tetragonal K₂TeBrCl₅ (I4mm), -2.4% strain applied along the [100] axis by GW (G0W0 from r²SCAN) -> calculated bandgap energy 3.98 eV
monoclinic Ag₂CuIn₂ (C2/m), ε_biax = +3% in the (010) plane, all other strains zero by PET-MAD-S 1.6 (machine-learned potential) -> elastic strain energy 14.01 meV/atom, average of the two in-plane principal stresses (tension taken as positive) 3.692 GPa
tetragonal CdInN (P4/nmm) by r²SCAN+rVV10 -> calculated density 7.778 g/cc, mean nearest-neighbour distance 2.200 Å, unit cell dimension a 3.458 Å, c lattice constant 8.613 Å, avg. NN distance at the Cd site (5 neighbors) 2.450 Å
tetragonal zircon BiVO₄ (I4₁/amd), under biaxial strain of +2.4% in the (001) plane by PET-OMat-S (machine-learned potential) -> elastic strain energy 8.471 meV/atom, average of the two in-plane principal stresses (tension taken as positive) 3.538 GPa
monoclinic NaHSe (C2/m) by rev-vdW-DF2 -> ω_max(Γ) of the simulation cell 2273 cm^-1, median optical transition energy E_med 6.278 eV, ΔE relative to P4/nmm 36.99 meV/atom
orthorhombic VGe₂ (Pnma) by r²SCAN -> bulk modulus B_0 138 GPa
triclinic MgGaAlSe₂TeS (P1) by vdW-DF3-opt1 -> calculated min. direct gap 1.852 eV
tetragonal AuInGeSe₄ (I4̄) by HSE06 -> calculated density 6.296 g/cc, mean nearest-neighbour distance 2.448 Å, unit cell dimension a 5.752 Å, c lattice constant 11.16 Å, avg. NN distance at the Au site (4 neighbors) 2.626 Å
BaLuAuS2Te (Cmcm) by WC -> calculated min. direct gap 0.612 eV
monoclinic InSbS₂ (C2/m) by vdW-DF3-opt1 (remark: doubtful: it includes the strain energy of another functional's geometry) -> E_f -0.46 eV per atom
A15 Nb₃Pt (Pm3̄n) by PET-OMat-S (machine-learned potential) -> average volume per atom 17.6 Å³/atom; vs observed: volume = 16.96 Å³/atom (diffraction)
triclinic C₂₀H₁₆Br₄InS₈Se₈ (P1̄), P = 1 GPa by r²SCAN+D4 -> average volume per atom 15.1 Å³/atom
tetragonal CdCu₄S₅ (I4̄) by MACE-MPA-0 (machine-learned potential) -> lowest q = 0 optical phonon frequency ν_opt (minus sign if imaginary) 68.56 cm^-1
trigonal PbBeZn₂Te₄ (P3m1) by LDA -> average volume per atom 28.6 Å³/atom
orthorhombic FeCo₃Ge (Cmcm) by r²SCAN+rVV10 -> average volume per atom 11.3 Å³/atom
R-Nb2O5 (C2/m), -1.2% uniaxial strain along [001] by LDA -> calculated bandgap energy 1.77 eV; vs observed: Nb2O5 (phase not stated): band gap = 3.4 eV (n-type)
orthorhombic ordered K₂Na₀.₂₅Li₀.₇₅P (Imm2) by MS0 (remark: doubtful: it includes the strain energy of another functional's geometry) -> E_f -0.38 eV per atom
monoclinic K₂NaAg₃C₆ (C2/m) by r²SCAN -> average volume per atom 22.2 Å³/atom
orthorhombic MnGe₄ (Fmmm) by r²SCAN -> magnetic moment per atom 0.00 μB per atom
Mn2Fe3Ge (P63/mmc) by LDA -> electronic density of states near the Fermi level (within about 0.4 eV) 1.189 states/eV per atom, electron spin polarization in an energy window around E_F 20.03 %, maximum site-projected spin moment 3.068 Bohr magnetons
Sr3Mg2Li2As4 (P-3m1) by WC -> reciprocal of the direction-averaged inverse hole effective mass 0.279 m₀
cyclohexasulfur (S), under biaxial strain of +2.25% in the (0001) plane by HSE06+D3 -> unit cell dimension a 11.17 Å, c lattice constant 4.478 Å, calculated density 1.982 g/cc, mean nearest-neighbour distance 2.045 Å, shortest S–X distance (X in the first shell) 2.045 Å, d_max from S to its first coordination shell 2.045 Å; vs observed: unstrained S (epsilon rhombohedral (S6 rings), R-3): density = 2.14 g/cm³; unstrained S (rhombohedral, R-3): a = 10.9, c = 4.27 Å
trigonal Ni₈AuAgSn₂ (P3m1) by MACE-MPA-0 (machine-learned potential) -> average volume per atom 13.5 Å³/atom
TaNbS (P4mm) by LDA (remark: doubtful: it includes the strain energy of another functional's geometry) -> E_f -0.74 eV per atom
Sn3SiO8 (C222) by SevenNet-l3i5+D3(BJ) (machine-learned potential) -> average volume per atom 12.5 Å³/atom
tetragonal TaAg (P4/mmm) by r²SCAN -> calculated bandgap energy 0.00 eV
monoclinic Cs₂Sr₂STe₂ (C2/m) by MACE-MPA-0+D3(BJ) (machine-learned potential) -> polycrystalline shear modulus in the Voigt-Reuss-Hill approximation 7.64 GPa, E_VRH 20.04 GPa, ν_VRH 0.312, polycrystalline longitudinal sound velocity 2.716 km s⁻¹, transverse sound velocity v_t of the polycrystalline aggregate 1.420 km s⁻¹, Debye temperature derived from elastic moduli 132.3 K
LiCuCl3 (Cmc21) by r²SCAN+D3(BJ) -> magnetic moment per atom 0.20 μB per atom
Mg3Ru2In2 (R-3m) by PBEsol (remark: without LO-TO splitting) -> highest-frequency Γ mode without LO–TO splitting 297 cm^-1
cubic Cs₂KTiF₆ (Fm3̄m), under biaxial strain of -2.25% in the (111) plane by PBEsol -> electron spin polarization in an energy window around E_F 100 %, maximum site-projected spin moment 0.797 Bohr magnetons, average of the two in-plane principal stresses (tension taken as positive) -1.163 GPa
orthorhombic ordered Cs₀.₅Rb₀.₅LiS₀.₅Se₀.₅ (Amm2) by r²SCAN (remark: doubtful) -> reciprocal of the direction-averaged inverse hole effective mass 1.372 m₀
MnRu (Pm-3m) by r²SCAN -> calculated bandgap energy 0.00 eV